DFT results

| Compound | Symmetry | Case | Theory | CBM depth below vacuum [eV] | experimental value |
|---|---|---|---|---|---|
| O3 Pb2 | R-3, #148 | (01-18) slab, terminated by Pb over a half layer of O, a half layer of O, Pb, a half layer of O, Pb, a half layer of O, Pb, 2 O and Pb, from the bulk band edges | r²SCAN | 3.74 | - |
| C2 Ca1 Ni1 O6 | R-3, #148 | (0001) slab, terminated by a half layer of Ni over CO3, from the bulk band edges | r2SCAN+U | 2.78 | - |
| O6 Rh1 Sr1 Te1 | P312, #149 | (0001) slab, terminated by a half layer of Sr over 3 O, from the bulk band edges | HSE06 | 2.71 | - |
| Ga1 P3 Sr3 | Cmce, #64 | (0 0 1) slab, terminated by Sr over 2 Sr, from the bulk band edges | HSE06 | 2.20 | - |
| Sr2SnVO6 | P21/c | (111) surface, ending in O (out of 4 O) over 3 O (out of 4 O) and O, from the bulk band edges | r2SCAN+U | 4.11 | - |
| zavaritskite (BiOF) | - | (1 0 0) slab, terminated by BiOF over BiOF, from the bulk band edges | HSE06 | 1.65 | - |
| Al1 Cu2 In1 S4 | I-4, #82 | (1 0 2) slab, terminated by Cu2InAlS3 over S, from the bulk band edges | r²SCAN | 4.25 | - |
| C2H3ClCuN | Pnma | (001) surface, ending in CuH over N, from the bulk band edges | HSE06 | 1.61 | - |
| Al1 In1 Sb2 | I-42d, #122 | (1 1 0) slab, terminated by Sb over InAl, from the bulk band edges | r2SCAN+rVV10 | 3.80 | - |
| BaNb2O6 | Pbam | (010) surface, ending in half a plane of Ba over O, from the bulk band edges | HSE06 | 2.48 | - |
| Cu2 Gd1 O4 | C2/c, #15 | (1 1 1) slab, terminated by O over O and GdO, from the bulk band edges | r²SCAN | 4.83 | - |
| C30H26Cu3N4O10 | P-1, #2 | (1 1 -1) slab, terminated by H (out of C2H2) over COH3 (out of C2O3H4), H, CO2H (out of C2O3H4), 2 C, O, CuH, H, C2H (out of C2H2) and C3NH, from the bulk band edges | r2SCAN+rVV10 | 3.97 | - |
| antiperovskite Ca3SnO | - | (2 1 0) slab, terminated by Ca2O over CaSn, from the bulk band edges | r²SCAN | 2.29 | - |
| Ba4 Mn1 O8 Ta1 | Cmmm, #65 | (0 1 0) slab, terminated by Ba2O2 over MnTaO4, from the bulk band edges | r2SCAN+U | 1.01 | - |
| cubic RbCdF3 | - | (1 0 0) slab, terminated by CdF2 over RbF, from the bulk band edges | HSE06 | 2.20 | - |
| B3 Ge1 | Imma, #74 | (1 1 0) slab, terminated by B over 2 B, from the bulk band edges | HSE06 | 2.81 | - |
| Sr2CoGe2O7 | P-421m | (100) surface, ending in O over Sr, from the bulk band edges | HSE06 | 3.08 | - |
| As4 Be1 Mg1 Sn2 | I-4, #82 | (0 0 1) slab, terminated by a half layer of As over MgSn, from the bulk band edges | HSE06 | 4.12 | - |
| Ca2 Mn3 O8 | C2/m, #12 | (1 1 0) slab, terminated by O over O and Ca, from the bulk band edges | HSE06 | 3.39 | - |
| CdS | R3m | (01-12) surface, ending in half a plane of S over Cd, from the bulk band edges | HSE06 | 5.01 | CdS (P63mc): electron affinity = 4.8 eV (single crystal, photoemission) |
| Gd1 La15 O24 | C2, #5 | (0 0 1) slab, terminated by La3GdO6 over LaO2, from the bulk band edges | r²SCAN | 0.59 | - |
| Ba1 Ir2 Si9 | C2/c, #15 | (0 1 0) slab, terminated by a half layer of Si over Ba, from the bulk band edges | HSE06 | 4.25 | - |
| hexagonal CaAl2O4 | - | (11-20) slab, terminated by Ca6O6 over O, from the bulk band edges | HSE06 | 0.37 | - |
| Bi2 Ca1 F12 | P-1, #2 | (0 0 1) slab, terminated by F over F and BiF, from the bulk band edges | r2SCAN+rVV10 | 7.56 | - |